Calculated properties

Compound & Space group & System & Theory & Remark & Result & expt. \\
\hline
Sc5Co & C2/m & +1% biaxial strain in the (001) plane, other dimensions held & r2SCAN & - & mean nearest-neighbour (NN) spacing 2.782 Å; min. Co–1NN distance 2.634 Å; longest Co–neighbour distance in the first coordination sphere 2.816 Å & - \\
Al2 B5 N8 Y1 & #156 & - & r²SCAN+D3(BJ) & - & formation energy -0.37 eV per atom & - \\
Au3 C6 K1 N6 Pd1 & #149 & - & r2SCAN & - & atomic volume 18.4 Å³/atom & - \\
B1 Sb2 Sc4 & #139 & (100) biaxial strain, ε = -1% & N12 & - & atomic volume 20.4 Å³/atom & - \\
Br5 Cl1 Cs2 Ti1 & #107 & - & PET-OMat-S (machine-learned potential) & without LO-TO splitting & highest Γ-point phonon frequency 305 1/cm & - \\
C$_{4}$H$_{16}$Cl$_{6}$N$_{2}$Pt & #71 & under uniaxial strain of -0.8% in the [100] direction & GW (G0W0@r²SCAN) & - & calculated energy gap 5.04 eV & - \\
Ba1 Ge4 O9 & #150 & - & r2SCAN & - & atomic volume 13.3 Å³/atom & Ba1 Ge4 O9 (P3): volume 13.17 Å³/atom (diffraction) \\
C$_{16}$H$_{6}$S$_{6}$ & #15 & at 6 GPa & r²SCAN+D3(BJ) & - & m$_{e}$* 1.82 m₀ & - \\
SnSi7C2Ge6 & R3m & +1.6% biaxial strain in the (0001) plane & PET-OMat-S (machine-learned potential) & - & atomic volume 20.2 Å³/atom & - \\
Co5 Ir2 Pt3 & #156 & +2.25% (0001) biaxial strain, out-of-plane dimension fixed & r2SCAN & - & N(E) within ~0.2 eV of E$_{F}$ 0.966 states/eV per atom; spin polarisation in the vicinity of the Fermi level -37.60 %; largest single-site spin moment (m$_{max}$) 2.093 Bohr magnetons; average in-plane stress (tensile positive) 11.76 GPa & - \\
C$_{3}$H$_{3}$BrN$_{2}$O$_{3}$ & #11 & at 4 GPa & PET-OMat-S+D3(BJ) (machine-learned potential) & - & atomic volume 9.9 Å³/atom & - \\
Ba2Cu2BiSb & P-4m2 & - & r²SCAN+SOC & - & formation energy -0.51 eV per atom & - \\